Task: estimate the DFT (LDA) result for HfNi₃ in Pm-3m.
Answer: volume 11.9 Å³ per atom

Task: estimate the DFT-r2SCAN result for GaAl₂AsP₂ in Cm (remark: doubtful).
Answer: mean electron mass 0.33 electron masses

Q: What does DFT-HSE06 give for Ti₆AgGe in P-6m2 (remark: doubtful: the average over energy may be far from the value at the Fermi level itself, and can even change the other way)?
A: The density of states within about 0.2 eV of the Fermi level is 0.655 states/eV per atom.

Q: What does TM give for CaAgSCl in R-3m?
A: The hole mass (harmonic mean over directions) is 0.995 m_e.

Task: estimate the PET-OMat-S (machine-learned potential) result for Li3VSe4 in P-43m.
Answer: bulk modulus 10 GPa

Q: What does PET-MAD-S 1.6 (machine-learned potential) give for cinnabar-type CdTe?
A: The lowest optical phonon at the zone centre (negative if imaginary) is 26.46 cm⁻¹.

Q: What does DFT-PBEsol give for In₄GaAsP₄ in Imm2?
A: The bulk modulus is 67 GPa.

Q: What does DFT-r2SCAN give for half-Heusler NbRuSb in F-43m (-3.6% biaxial strain in the (001) plane)?
A: The energy relative to the unstrained cell is 48.88 meV/atom and the mean in-plane stress, positive in tension is -11.26 GPa.

Q: What does DFT-r2SCAN give for NiRh₂Zn₃ in P4/mmm?
A: The resistivity times mean free path, ρλ (along c) is 13.79 10⁻¹⁶ Ω m².

Q: What does r2SCAN+D3(BJ)-ATM give for Cu₂ZnSiS₄ in Pmn2₁ (+1.5% uniaxial strain along [001])?
A: The mean electronic relative permittivity is 6.706 and the long-wavelength refractive index (mean over directions) is 2.590.

Q: What does N12-SX give for CsVOBrCl₃ in P1 (+2% biaxial strain in the (100) plane, other dimensions held)?
A: The calculated band gap is 2.24 eV.

Q: What does GFN1-xTB (tight binding) give for Be3ZnSe4 in P-43m (at 12 GPa)?
A: The volume is 16.6 Å³ per atom.

Task: estimate the DFT-r2SCAN result for delafossite CuAlO₂ in R-3m.
Answer: shear modulus (Hill average) 89.26 GPa, Young's modulus (Hill average) 231.4 GPa, elastic constant C11 322.3 GPa, elastic constant C12 80.86 GPa, elastic constant C13 89.73 GPa and elastic constant C33 606.8 GPa

Task: estimate the PET-OMat-S (machine-learned potential) result for CaInAuAl in Cmc2₁.
Answer: energy of formation -0.54 eV per atom

Q: What does DFT-HSE06 give for SrGe2 in I41/amd?
A: The density of states within about 0.2 eV of the Fermi level is 0.320 states/eV per atom.

Task: estimate the DFT-PBEsol result for LaCeNi2O6 in R32 (remark: doubtful: the cell and its end members may not have kept one structure).
Answer: energy of mixing from LaNiO3 and CeNiO3 in the R-3c structure -9.047 meV/atom

Q: What does PET-OMat-S (machine-learned potential) give for Pt₄Al₃Ga in Im-3m?
A: The volume is 14.9 Å³ per atom.

Task: estimate the BEEF-vdW result for MgZn₄HgO₆ in C2 (remark: doubtful: the cell and its end members may not have kept one structure).
Answer: energy of mixing from Mg5HgO6 and Zn5HgO6 in the C2/m structure 0.184 meV/atom

Task: estimate the DFT-PBEsol result for SrIn₂I₄ in C2/m.
Answer: volume 41.1 Å³ per atom

Task: estimate the DFT-PBEsol result for KCoS₂ in R3m.
Answer: lowest optical phonon at the zone centre (negative if imaginary) 115.7 cm⁻¹

Q: What does HSE03 give for KCuO in Cmcm?
A: The volume is 22.0 Å³ per atom.
In the lab, KCuO (I-4m2) shows a volume of 19.82 Å³/atom (diffraction).

Q: What does DFT-PBEsol give for Ti₆GaSn₂ in P-62m?
A: The energy of formation is -0.39 eV per atom.

Task: estimate the DFT (LDA) result for Sr₂AgCu in R3m (remark: doubtful: it includes the strain energy of another functional's geometry).
Answer: energy of formation -0.11 eV per atom

Task: estimate the DFT-HSE06 result for LaPtNiAl in R3m.
Answer: density of states within about 0.2 eV of the Fermi level 0.467 states/eV per atom and mean Fermi velocity 5.490 10⁵ m/s